DFT results

We ran r2SCAN+rVV10 on trigonal W₃NbSe₅Te₃ (#156) and found that its cell parameter a is 3.424 Å, its length of lattice vector c is 26.96 Å, its volumetric mass density is 8.626 g/cm3, its average nearest-neighbor distance is 2.600 Å, its minimum first-shell distance around Se is 2.546 Å and its maximum first-shell Se–neighbour separation r_max is 2.569 Å.

We ran r²SCAN on tetragonal CuPdSrGe₂ (#119) and found that its cell parameter a is 4.344 Å, its length of lattice vector c is 10.19 Å, its volumetric mass density is 6.960 g/cm3 and its average nearest-neighbor distance is 2.671 Å.

We ran HSE06+D3 on C2H6Hg2O6S2 (C2/c) (at 6 GPa) and found that its cell parameter a is 14.12 Å, its cell parameter along the b axis is 7.838 Å, its length of lattice vector c is 8.484 Å, its volumetric mass density is 5.210 g/cm3 and its average nearest-neighbor distance is 1.379 Å.

When monoclinic Cd₂Pb₄Te₅Se (#12) (biaxially strained by -3% in the (001) plane) is calculated with r²SCAN, the cell parameter a is 7.598 Å, the cell parameter along the b axis is 12.93 Å, the length of lattice vector c is 8.014 Å, the volumetric mass density is 7.938 g/cm3, the average nearest-neighbor distance is 3.017 Å and the minimum first-shell distance around Pb is 3.012 Å.

When RuNi2Cu3 (Pm) (+2% biaxial strain in the (010) plane) is calculated with r²SCAN, the cell parameter a is 4.482 Å, the cell parameter along the b axis is 2.492 Å, the length of lattice vector c is 6.351 Å, the volumetric mass density is 9.575 g/cm3, the average nearest-neighbor distance is 2.492 Å and the minimum first-shell distance around Ni is 2.492 Å.

We ran r²SCAN on rhombohedral AlCu₂Sr₂ (#166) (biaxially strained by -2.4% in the (0001) plane) and found that its cell parameter a is 4.166 Å, its length of lattice vector c is 27.84 Å, its volumetric mass density is 3.921 g/cm3, its average nearest-neighbor distance is 2.675 Å, its minimum first-shell distance around Cu is 2.441 Å and its maximum first-shell Cu–neighbour separation r_max is 2.546 Å.

When cubic AgCo₂Nb (#225) is calculated with r²SCAN, the cell parameter a is 5.992 Å, the volumetric mass density is 9.837 g/cm3 and the average nearest-neighbor distance is 2.595 Å.

Experiment gives C11H12FIN4O3 (P1) a = 5.26, b = 7.157, c = 9.013 Å (single crystal, 293 K, single-crystal X-ray diffraction, on the paper's own axes). We ran r2SCAN+D3(BJ) on triclinic C₁₁H₁₂FIN₄O₃ (#1) (0.5 GPa) and found that its cell parameter a is 5.434 Å, its cell parameter along the b axis is 6.743 Å, its length of lattice vector c is 8.964 Å, its volumetric mass density is 2.144 g/cm3, its average nearest-neighbor distance is 1.177 Å and its minimum first-shell distance around C is 1.074 Å.

Experiment gives Nb2Se3 (P21/m) a = 6.503, b = 3.434, c = 9.215 Å (diffraction, on the paper's own axes). Experiment gives unstrained Nb2Se3 (Mo2S3 type, P21/m) a density of 7.012 g/cm³ (X-ray density, X-ray diffraction). When Nb2Se3 (P21/m) (+1.2% biaxial strain in the (100) plane) is calculated with r²SCAN, the cell parameter a is 6.566 Å, the cell parameter along the b axis is 3.513 Å, the length of lattice vector c is 9.394 Å, the volumetric mass density is 6.693 g/cm3, the average nearest-neighbor distance is 2.582 Å and the minimum first-shell distance around Se is 2.515 Å.

When tetragonal Ti₅Co₄Nb (#123) (3 GPa) is calculated with r²SCAN, the cell parameter a is 2.966 Å, the length of lattice vector c is 15.83 Å, the volumetric mass density is 6.772 g/cm3, the average nearest-neighbor distance is 2.599 Å, the minimum first-shell distance around Nb is 2.873 Å and the maximum first-shell Nb–neighbour separation r_max is 2.966 Å.

We ran r²SCAN on trigonal Sn₂PbS₃ (#164) (ε_[1-100] = -2.25%, uniaxial) and found that its cell parameter a is 4.085 Å, its length of lattice vector c is 10.25 Å, its volumetric mass density is 5.980 g/cm3, its average nearest-neighbor distance is 2.901 Å, its minimum first-shell distance around S is 2.887 Å and its maximum first-shell S–neighbour separation r_max is 2.976 Å.

In the lab, unstrained Fe3Si (Fm-3m) shows a = 5.64 Å. In the lab, unstrained Fe3Si (gupeiite, Fm-3m) shows a density of 7.15 g/cm³. When D03 triiron silicide (ε_[111] = -4.5%, uniaxial) is calculated with PBEsol, the cell parameter a is 5.482 Å, the volumetric mass density is 7.903 g/cm3, the average nearest-neighbor distance is 2.283 Å, the minimum first-shell distance around Si is 2.279 Å, the maximum first-shell Si–neighbour separation r_max is 2.404 Å and the average lateral strain is 0.934 %.

When SrLaZn2Si2 (P-3m1) is calculated with r²SCAN, the cell parameter a is 4.235 Å, the length of lattice vector c is 8.957 Å, the volumetric mass density is 4.936 g/cm3, the average nearest-neighbor distance is 2.731 Å, the minimum first-shell distance around Zn is 2.445 Å and the maximum first-shell Zn–neighbour separation r_max is 2.445 Å.

We ran r²SCAN on rhombohedral IrCo₃Ti₂ (#166) and found that its cell parameter a is 4.690 Å, its length of lattice vector c is 12.14 Å, its volumetric mass density is 10.02 g/cm3, its average nearest-neighbor distance is 2.500 Å, its minimum first-shell distance around Ti is 2.764 Å and its maximum first-shell Ti–neighbour separation r_max is 2.929 Å.

When monoclinic ordered TaSe₀.₂₅S₂.₇₅ (#6) is calculated with r2SCAN+D3(BJ), the cell parameter a is 9.469 Å, the cell parameter along the b axis is 3.394 Å, the length of lattice vector c is 9.821 Å, the volumetric mass density is 6.355 g/cm3, the average nearest-neighbor distance is 2.469 Å and the β (conventional cell) is 107.0 degrees.

We ran PBEsol on monoclinic FeIr₄ (#12) (8 GPa) and found that its cell parameter a is 4.627 Å, its cell parameter along the b axis is 2.673 Å, its length of lattice vector c is 10.82 Å, its volumetric mass density is 20.68 g/cm3, its average nearest-neighbor distance is 2.592 Å and its average of the 12 shortest interatomic distances from the Fe site is 2.607 Å.

We ran r²SCAN on monoclinic Zr₅RuN₅ (#12) (ε_[100] = +3%, uniaxial) and found that its cell parameter a is 10.37 Å, its cell parameter along the b axis is 4.548 Å, its length of lattice vector c is 6.396 Å, its volumetric mass density is 7.327 g/cm3, its average nearest-neighbor distance is 2.222 Å and its minimum first-shell distance around Ru is 2.262 Å.

We ran r²SCAN on V2Ir3Zn (P4/mmm) (at 3 GPa) and found that its cell parameter a is 2.801 Å, its length of lattice vector c is 10.40 Å, its volumetric mass density is 15.14 g/cm3, its average nearest-neighbor distance is 2.597 Å, its minimum first-shell distance around Ir is 2.563 Å and its maximum first-shell Ir–neighbour separation r_max is 2.801 Å.

We ran r²SCAN on Hf4Ru3Zn (P4/mmm) and found that its cell parameter a is 3.235 Å, its length of lattice vector c is 13.04 Å, its volumetric mass density is 13.17 g/cm3, its average nearest-neighbor distance is 2.798 Å, its minimum first-shell distance around Ru is 2.788 Å and its maximum first-shell Ru–neighbour separation r_max is 2.811 Å.

Measurements on As (arsenic structure, R-3m) at ambient pressure find a = 3.76, c = 10.555 Å (299 K, X-ray diffraction). Measurements on As (trigonal, R-3m) at ambient pressure find a density of 5.7 g/cm³ (298 K). We ran r2SCAN+D3(BJ) on α-arsenic (0.5 GPa) and found that its cell parameter a is 3.754 Å, its volumetric mass density is 5.836 g/cm3, its average nearest-neighbor distance is 2.512 Å, its minimum first-shell distance around As is 2.512 Å, its maximum first-shell As–neighbour separation r_max is 2.512 Å and its dilatation ΔV/V is -1.597 %.

When triclinic PdS₆Br₂ (#2) is calculated with rev-vdW-DF2 (remark: doubtful), the cell parameter a is 4.265 Å.

When RuHfGe (P-62m) is measured, a = 6.715, c = 3.726 Å. We ran r²SCAN on hexagonal RuHfGe (#189) and found that its cell parameter a is 6.712 Å, its length of lattice vector c is 3.733 Å, its volumetric mass density is 12.05 g/cm3, its average nearest-neighbor distance is 2.598 Å and its shortest Ru–X distance (X any atom) is 2.491 Å.

When CsInTlBi (R3m) is calculated with r²SCAN (remark: doubtful), the cell parameter a is 5.105 Å and the length of lattice vector c is 22.20 Å.

When trigonal Bi₃NiCo₂La₉ (#164) is calculated with r²SCAN, the cell parameter a is 7.562 Å, the length of lattice vector c is 9.276 Å, the volumetric mass density is 7.424 g/cm3, the average nearest-neighbor distance is 2.881 Å, the minimum first-shell distance around Co is 2.649 Å and the maximum first-shell Co–neighbour separation r_max is 2.665 Å.